DFT-PBEsol gives TaNbN (P4/nmm) a B0 of 276 GPa. Experimentally, PbTiO3 (P4mm) has a volume of 12.62 Å³/atom (298 K, diffraction). DFT-PBE predicts that cubic PbTiO3 (Pm-3m) (started as Pmmm) has a volume per atom of 12.6 Å3/atom. PBE0 gives LaCeO3 (P3m1, trigonal) a largest atomic spin magnetic moment of 0.961 μ_B. MACE-MPA-0 (machine-learned potential) gives Cr2Fe2C (P4/mmm, tetragonal) (+1% uniaxial strain along [001]) a ΔE vs. the undeformed cell of 1.199 meV per atom and a uniaxial stress σ (positive in tension) of 3.566 GPa. optB88-vdW predicts that FeB-type hafnium monosilicide has a density of states at the Fermi energy of 0.197 states/eV per atom. PET-OMat-S (machine-learned potential) predicts that Sc2InGaN4 (Cmmm, orthorhombic) has a B0 of 177 GPa. DFT (r2SCAN) gives ZrWC (P3m1, trigonal) (-0.75% biaxial strain in the (11-20) plane) a length of lattice vector a of 3.126 Å, a c-axis length of 5.031 Å, a D_calc of 11.13 g cm⁻³, an average nearest-neighbour interatomic distance of 2.183 Å, a d_min(W–first shell) of 2.139 Å and a longest W–neighbour distance in the first coordination sphere of 2.150 Å. DFT (LDA) gives SnZnO2 (Pm, monoclinic) a calculated lowest direct band-gap energy E_dir of 0.683 eV. PET-OMat-S (machine-learned potential) gives Ni3Ga4 (C2/m) a B0 of 100 GPa. Measurements on Th3Ge2 (P4/mbm) find a volume of 26.51 Å³/atom (diffraction). PET-OMat-S (machine-learned potential) gives Th3Ge2 (P4/mbm, tetragonal) a volume per atom of 26.7 Å3/atom. MACE-MPA-0 (machine-learned potential) predicts that NbZrSi2O8 (P-4m2, tetragonal) has a ΔEf of -2.53 eV per atom. DFT-PBE predicts that Ga2Al2GeO8 (C2/m) has a ΔEf of -2.24 eV per atom. Stillinger-Weber (force field) predicts that Zn8S7Se (P3m1, trigonal) has a volume per atom of 20.2 Å3/atom. PET-OMat-S (machine-learned potential) gives InY2AlN4 (P3m1, trigonal) an elastic stiffness coefficient c44 of 30.80 GPa. DFT-PBE gives Co2NiPtCu4 (P4mm, tetragonal) a net spin moment of 0.51 Bohr magnetons per atom. DFT-PBE predicts that a free-standing 2D crystal of Nb2Se3S (+1.5% biaxial strain in its plane) (remark: doubtful) has an electron work function of 5.69 eV. DFT-PBE gives Cr2WMoN4 (P3m1, trigonal) a length of lattice vector a of 2.780 Å, a c-axis length of 21.89 Å, a D_calc of 9.966 g cm⁻³, an average nearest-neighbour interatomic distance of 2.086 Å, a d_min(N–first shell) of 2.039 Å and a longest N–neighbour distance in the first coordination sphere of 2.206 Å. DFT-PBE gives AlInSb2 (Ima2, orthorhombic) (remark: doubtful: it includes the strain energy of another functional's geometry) a ΔEf of -0.10 eV per atom. PET-OMAD-S (machine-learned potential) gives YSc3In3N7 (R3m, rhombohedral) (remark: without LO-TO splitting) a highest Γ-point phonon frequency of 613 1/cm. Measurements on MgTiO3 (geikielite, R-3) find a band gap of 3.7 eV. DFT (LDA) predicts that orthorhombic perovskite magnesium metatitanate (Pnma, orthorhombic) has a calculated lowest direct band-gap energy E_dir of 2.306 eV. DFT-PBE predicts that PdCu3InBi (P-6m2, hexagonal) has a volume per atom of 17.6 Å3/atom. PET-MAD-S 1.6 (machine-learned potential) gives In2TeS (Fmmm, orthorhombic) (-1% biaxial strain in the (100) plane) a ΔE vs. the undeformed cell of 0.655 meV per atom and an average in-plane stress (tensile positive) of -0.366 GPa. PBE+D3(BJ) predicts that HfTiS4 (P-3m1, trigonal) (+1% biaxial strain in the (0001) plane) has a volume per atom of 20.2 Å3/atom. DFT-PBE gives In3Ga2AlSb6 (P3m1, trigonal) (P3m1 order with 12% unlike pairs) (remark: doubtful: it includes the strain energy of another functional's geometry) a total energy minus that of the P3m1 configuration in which 0% of pairs are unlike of 0.376 meV per atom. Experiment gives unstrained SiC (15R, R3m) an electron mass of 1 m_e. GFN1-xTB (tight binding) predicts that 15R-silicon carbide (+1% biaxial strain in the (0001) plane, other dimensions held) has an average electron effective mass of 0.56 m_e. DFT-PBE predicts that ScGaAlN3 (I4mm) (+3% uniaxial strain along [110]) (remark: doubtful) has an average electron effective mass of 0.30 m_e. DFT-PBEsol predicts that Fe2CoPt (Pmmm, orthorhombic) has a D_calc of 12.48 g cm⁻³, an average nearest-neighbour interatomic distance of 2.494 Å, a length of lattice vector a of 2.641 Å, a b-axis length of 3.518 Å, a c-axis length of 5.239 Å and a ⟨d⟩ from the Pt site to its 12 NNs of 2.617 Å. DFT-PBEsol predicts that K2ClBr (R-3m, rhombohedral) (-3% biaxial strain in the (0001) plane, other dimensions held) has an average nearest-neighbour interatomic distance of 3.098 Å, a d_min(K–first shell) of 3.071 Å and a longest K–neighbour distance in the first coordination sphere of 3.178 Å. GLLB-SC predicts that lithium niobite (LiNbO2) (-1.2% uniaxial strain along [0001]) has a hole effective mass (harmonic mean over directions) of 0.719 m_e. bond-order (force field) gives Cd2SeTe (P3m1, trigonal) (+2.4% biaxial strain in the (0001) plane, other dimensions held) a ΔE vs. the undeformed cell of 11.14 meV per atom and an average in-plane stress (tensile positive) of 2.275 GPa. DFT (LDA) predicts that hexagonal delafossite YCuO2 (at 6 GPa) has a calculated lowest direct band-gap energy E_dir of 2.768 eV. DFT-PBE predicts that BaSrRu2O6 (Imm2, orthorhombic) has an electronic density of states near the Fermi level (within about 0.2 eV) of 0.445 states/eV per atom, a near-EF spin polarization of -14.59 % and a largest atomic spin magnetic moment of 1.196 μ_B.